Computed values

When MnCu7Sb4 (Amm2) (under uniaxial strain of +2% in the [001] direction) is calculated with DFT-PBE, the calculated band gap is 0.00 eV.

We ran optB88-vdW on PtCoO2 (R-3m) and found that its calculated band gap is 0.00 eV. Experiment gives PtCoO2 (R-3m) a band gap of 0 eV (delafossite 3R, metallic, no gap).

When BaSnTe2 (R-3m) (with the lattice vectors of BaHgTe2) is calculated with WC, the calculated band gap is 1.05 eV.

When La2MoN2O2 (P-6m2) (at 10 gigapascals) is calculated with revPBE, the calculated band gap is 0.00 eV.

We ran PBE0 on ordered Mg0.5Zn0.5Te (R3m) and found that its calculated band gap is 3.05 eV.

When GeO2 (P41212) (at 6 gigapascals) is calculated with revPBE+D3(BJ), the calculated band gap is 3.39 eV. In experiments on GeO2 (rutile, P42/mnm) at ambient pressure, the band gap is 4.68 eV.

When PdTa2S2Se4 (C2/m) (+2% (010) biaxial strain) is calculated with DFT (LDA), the calculated band gap is 0.00 eV.

We ran HSE06@PBE on AlBN2 (P3m1) and found that its calculated band gap is 5.26 eV.

When chalcopyrite CuGaSe2 (-1.5% (001) biaxial strain) is calculated with DFT-HSE06, the calculated band gap is 1.20 eV. As measured, unstrained CuGaSe2 (chalcopyrite, I-42d) has a band gap of 1.68 eV.

We ran DFT (LDA) on WMoGeSi3 (P4mm) (+3.6% biaxial strain in the (001) plane) and found that its calculated band gap is 0.00 eV.

When B3AlN2As2 (P3m1) is calculated with DFT-r2SCAN, the calculated band gap is 0.00 eV.

When a sheet of HfZrP2Cl2 is calculated with HSE06@PBE, the calculated band gap is 2.78 eV.